Calculated properties

formula; symmetry; case; theory; result; expt.
β-cristobalite silica; I-42d, no. 122; -4.5% biaxial strain in (110), no Poisson relaxation; HSE06@PBE; computed E_gap 8.10 eV; unstrained SiO2 (P3121): band gap = 8.6 eV (XPS valence edge plus core-level electron energy loss onset)
ε-titanium hydride; -; -; GGA-PBEsol; "ρ0λ along c 13.77 10⁻¹⁶ Ω m²; relative energy (fluorite-type polymorph taken as zero) -2.73 meV per atom"; -
LiCu2Ge; Fm-3m; -; PET-OMAD-S (machine-learned potential); V/N 12.2 Å3/atom; volume = 12.78 Å³/atom (diffraction)
zinc-blende Si0.5Ge0.5; F-43m, no. 216; -1.6% isotropic strain within the (001) plane; GW (G0W0@PBE); computed E_gap 0.85 eV; Si0.5Ge0.5 (alloy, amorphous): optical gap = 1.43 eV (film, hydrogenated a-Si,Ge:H, about 50 at.% Ge, magnetron sputtered, Tauc plot)
KTcS4; I41/a; -; GGA-PBEsol; minimum optical phonon frequency ω_min at the Γ point (imaginary modes negative) -33.13 1/cm; -
AlBN2; P-4m2; +4.5% biaxial strain in the (001) plane; PET-MAD-S 1.6 (machine-learned potential); "energy difference ΔE with respect to the unstrained lattice 46.86 meV per atom; average in-plane normal stress (+ tensile, − compressive) 19.26 GPa"; -
NiAs-type titanium arsenide; -; -; GGA-PBEsol; V/N 17.1 Å3/atom; -
ordered Na0.25Li0.75Cl; Pm-3m, no. 221; -; PBE+D4; alloy formation enthalpy from the Fm-3m parent compounds LiCl and NaCl 35.38 meV per atom; -
TaGa2; P6/mmm, no. 191; -; TPSS; computed E_gap 0.00 eV; -
α-boron; R-3m, no. 166; -0.8% isotropic strain within the (10-10) plane; r²SCAN; directionally averaged hole effective mass (harmonic mean) 0.262 m0; unstrained B (β-rhombohedral, R-3m): hole mass = 1.8 m_e
Ta3Ru2Al; P4/mmm, no. 123; -; GGA-PBEsol; "length of lattice vector a 2.969 Å; length of lattice vector c 10.88 Å; density ρ 13.36 g/cm³; average nearest-neighbor distance 2.734 Å"; -
ordered NiGe0.25Si0.75; R3, no. 146; -; LDA; V/N 11.3 Å3/atom; -